{"compound": "MoSSe", "space_group": "P3m1, #156", "method": "DD-RSH-CAM", "calculated widest gap near the Fermi level [eV]": 1.068, "calculated gap between filled and empty levels [eV]": 1.068, "experiment": "MoSSe (Janus 1H monolayer, P3m1): optical gap 1.75 eV (monolayer, 77 K, photoluminescence)"}
{"compound": "Li₇TaO₆", "space_group": "R3, #146", "system": "Ir replacing Ta, 1 in every 4 substituted", "method": "HSE", "calculated widest gap near the Fermi level [eV]": 2.726, "calculated gap between filled and empty levels [eV]": 1.619, "net spin moment of the cell [μB]": 2, "largest spin moment on one atom [μB]": 1.276}